C7H7Cl5Ru (P-1): calculated and measured properties

Volume: calculated: r²SCAN+rVV10 13.46 Å³/atom | experiment: 13.83 Å³/atom (173 K, diffraction)